First-principles data

| Compound | Space group | Case | Method | Remark | Result | experiment |
|---|---|---|---|---|---|---|
| Ni3NCl3 | Pm-3m, No. 221 | - | PW91+U | - | density of states within about 0.2 eV of the Fermi level 0.646 states/eV per atom | - |
| NiMnAs2 | P-3m1, No. 164 | -3.6% (0001) biaxial strain | MACE-MPA-0 (machine-learned potential) | not the ground state | energy relative to the unstrained cell 20.48 meV/atom; mean in-plane stress, positive in tension -4.601 GPa | - |
| NiMg3O4 | Pm-3m, No. 221 | - | PBEsol | - | mean electron effective mass 1.28 electron masses | - |
| GeSe | Ibam, No. 72 | at a pressure of 2 GPa | r2SCAN | - | volume 23 Å³ per atom | GeSe (Pnma) at ambient pressure: volume = 22.91 Å³/atom (diffraction) |
| ZnGePSb | Pmm2, No. 25 | - | PBE | - | volume 25 Å³ per atom | - |
| GaSb | P-6m2, No. 187 | - | MACE-MPA-0 (machine-learned potential) | - | formation energy 0.1 eV per atom | GaSb (F-43m): formation enthalpy = -41.8 kJ/mol (298 K) |
| Ti2SrBaO6 | I4mm, No. 107 | - | PBEsol | - | formation energy -3.2 eV per atom | - |
| HNiS2 | Cmcm | on the lattice of HFeS2 | LDA | - | density of states within about 0.2 eV of the Fermi level 0.384 states/eV per atom | - |
| WMoSe4 | - | sheet | SCAN | - | hole mass (harmonic mean over directions) 0.502 m_e | - |
| CsVBr3 | P63/mmc | spins ferromagnetic | PBEsol | - | largest spin moment on one atom 2.478 μB | CsVBr3 (CsNiCl3 type, P63/mmc): ordered moment = 1.87 μB (for V, neutron diffraction) |
| rock-salt ZrN | Fm-3m | - | PBEsol | - | lattice constant a 4.552 Å; density 7.409 g/cm³; mean distance to the nearest neighbour 2.276 Å; shortest distance from N to its first shell of neighbours 2.276 Å; longest distance from N to its first shell of neighbours 2.276 Å | a = 4.56 Å (NaCl type), density = 7290 kg/m³ (theoretical pore-free density) |
| PdGe | P6_3/mmc, No. 194 | - | PBEsol | - | density of states within about 0.2 eV of the Fermi level 0.555 states/eV per atom | - |
| CdCl2 | - | sheet | PBE+U | - | computed smallest direct gap 3.861 eV | - |
| GaAuScY | P-43m, No. 215 | - | PET-OMAD-S (machine-learned potential) | - | volume 20 Å³ per atom | - |
| alpha-Si3N4 | - | +1.2% (0001) biaxial strain | PBE | - | lattice constant a 7.903 Å; lattice constant c 5.625 Å; density 3.063 g/cm³; mean distance to the nearest neighbour 1.747 Å; shortest distance from Si to its first shell of neighbours 1.740 Å; longest distance from Si to its first shell of neighbours 1.767 Å | unstrained Si3N4 (α, P31c): a = 7.748, c = 5.617 Å (polycrystal, X-ray diffraction), density = 3.19 g/cm³ |
| B1 SiC | - | uniaxial strain ∥ [111]: +3.6% | PBEsol | without LO-TO splitting | highest zone-center phonon frequency 396 cm⁻¹ | unstrained SiC (3-layer polytype, F-43m): highest zone-centre phonon = 795 cm⁻¹ (Raman) |
| Sb8Te3Se9 | Pm, No. 6 | uniaxial strain ∥ [010]: +0.5% | HSE06 | - | computed band gap 0.8 eV | - |
| Al2Bi2As3I3 | - | free-standing 2D crystal | optB86b-vdW | doubtful | ionization potential 5.2 eV | - |
| InAl3As3Sb | Ima2 | - | SevenNet-0 (machine-learned potential) | - | bulk modulus 55 GPa | - |
| rutile HfO2 | P4_2/mnm, No. 136 | +1.6% biaxial strain parallel to (001), zero out-of-plane strain | HSE06@PBE | - | computed smallest direct gap 5.722 eV | unstrained HfO2 (phase not stated): smallest direct gap = 5.9 eV |
| 2H-GaP | - | - | PBE+SOC | - | volume 21 Å³ per atom | GaP (F-43m): volume = 20.24 Å³/atom (diffraction) |
| AgCoSn | I4/mmm | - | PBEsol | - | density of states within about 0.2 eV of the Fermi level 1.000 states/eV per atom; spin polarisation near the Fermi level -45.35 %; largest spin moment on one atom 0.509 μB | - |
| rutile-type ZrO2 | P42/mnm | +1% biaxial strain in the (001) plane | MACE-MPA-0+D3(BJ) (machine-learned potential) | - | volume 13 Å³ per atom | unstrained ZrO2 (P21/c): volume = 11.74 Å³/atom (diffraction) |
| AlCoTeSe | P3m1 | - | PET-OMat-S (machine-learned potential) | - | elastic constant C11 66.32 GPa; elastic constant C12 59.60 GPa; elastic constant C13 46.19 GPa; elastic constant C33 80.61 GPa; elastic constant C44 -7.28 GPa | - |
| MoWO6 | P4/mmm, No. 123 | - | PBE | - | formation energy -2.0 eV per atom | - |
| Ge7C | P-43m, No. 215 | - | PBE | doubtful: it includes the strain energy of another functional's geometry | formation energy 0.3 eV per atom | - |
| Ir3RuO8 | R-3, No. 148 | +3% (11-20) biaxial strain | PBE | - | lattice constant c 8.770 Å; density 10.84 g/cm³; mean distance to the nearest neighbour 2.014 Å; shortest distance from O to its first shell of neighbours 1.986 Å; longest distance from O to its first shell of neighbours 2.074 Å; strain normal to the (11-20) plane -2.178 % | - |
| NbTiSr2O6 | P4/mmm, No. 123 | - | MACE-MPA-0 (machine-learned potential) | without LO-TO splitting | highest zone-center phonon frequency 643 cm⁻¹ | - |
| ZrSnSe4 | Cmmm | - | r2SCAN | - | volume 27 Å³ per atom | - |
| VHf2N3 | P2_1/m, No. 11 | - | HSE06 | - | largest spin moment on one atom 2.163 μB | - |
| ScBN2 | P3m1, No. 156 | - | PBE | doubtful | mean electron effective mass 0.94 electron masses | - |
| Sn3GeO8 | Cmmm, No. 65 | uniaxial strain ∥ [010]: -1% | HSE06@PBE | - | computed smallest direct gap 2.736 eV | - |